DFT results

[DFT (r2SCAN)] Ir9Zn5GaSi3 (P-6m2): heat of formation = -0.3 eV/atom
[DFT (r2SCAN)] C8Sc6WZr2 (C2/m): heat of formation = -0.6 eV/atom
[DFT (r2SCAN)] Hf4AsN4Te (P63/mmc): heat of formation = -1.6 eV/atom
[DFT (r2SCAN)] Ni12Zn3GaN3 (R-3m): heat of formation = -0.2 eV/atom
[DFT (r2SCAN)] Al16AsRe16Si15 (P4mm): heat of formation = -0.5 eV/atom
[DFT (r2SCAN)] La31O32S16Se8Sn (Cmm2): heat of formation = -3.1 eV/atom
[DFT (r2SCAN)] olivine-type Mg2SiS4 (Pnma): heat of formation = -1.3 eV/atom
[r2SCAN+rVV10] Rb2NaRuBr6 (C2/m): heat of formation = -1.3 eV/atom
[r2SCAN+rVV10] MgO2Te3Th2 (I4/mmm): heat of formation = -2.4 eV/atom
[r2SCAN+rVV10] Bi5LaS4Se4 (R-3m): heat of formation = -0.6 eV/atom
[DFT (r2SCAN)] Au4Nb7Pd4Pt12 (C2/m): heat of formation = -0.6 eV/atom
[DFT (r2SCAN)] ordered Mg0.25Zn0.75O (Cm): heat of formation = -1.9 eV/atom
[r2SCAN+rVV10] AlAsCs2LiP (Cmce): heat of formation = -0.8 eV/atom
[DFT (r2SCAN)] CeNbRu2 (P4/mmm): heat of formation = -0.3 eV/atom
[DFT (r2SCAN)] Ba2LiMg4O24P4TlW2 (R3): heat of formation = -2.6 eV/atom
[r2SCAN+rVV10] PtAg2 (Cmcm): heat of formation = 0.0 eV/atom
[DFT (r2SCAN)] As2BaCo8Ge3Mn3 (P-4m2): heat of formation = -0.3 eV/atom
[vdW-DF3-opt2] MoS4Sr (C2/m): heat of formation = -1.0 eV/atom
[r2SCAN+rVV10] BiPd5S2 (I4/mmm): heat of formation = -0.3 eV/atom
[DFT (r2SCAN)] Hf5N4Zn2 (P63/mmc): heat of formation = -1.4 eV/atom
[r2SCAN+rVV10] Ge11Hf2O30Pb2 (P-31m): heat of formation = -2.0 eV/atom
[DFT (r2SCAN)] Ba2CaZn2 (I4/mmm): heat of formation = -0.2 eV/atom
[r2SCAN+U] MoO3 (P213): heat of formation = -1.8 eV/atom [experimental value: MoO3 (Pnma): formation enthalpy = -745.3 kJ/mol, or -1.931 eV/atom (298 K, Kubaschewski thermochemical tables)]
[r2SCAN+rVV10] O2Si (I222): heat of formation = -3.0 eV/atom [experimental value: O2Si (α): formation enthalpy = -910.7 kJ/mol (single crystal, 298.15 K, calorimetry)]
[r2SCAN+rVV10] Hg6In8PbTe20 (I-4): heat of formation = -0.3 eV/atom
[DFT (r2SCAN)] As4Nb12O (I-42m), spin-unpolarized: heat of formation = -0.5 eV/atom
[DFT (r2SCAN)] CGaMn3 (Pm-3m): heat of formation = -0.2 eV/atom
[r2SCANh] Be6Cd27Ga2S35 (P1): heat of formation = -0.9 eV/atom
[r2SCAN+rVV10] Al2As4GeMg (Pmn21): heat of formation = -0.5 eV/atom
[DFT (r2SCAN)] Al2BaCaLi2N4 (P21/c): heat of formation = -1.1 eV/atom
[DFT (r2SCAN)] Nb2Se4V (P21/m): heat of formation = -1.0 eV/atom
[DFT (r2SCAN)] GdO4V (I41/amd): heat of formation = -3.3 eV/atom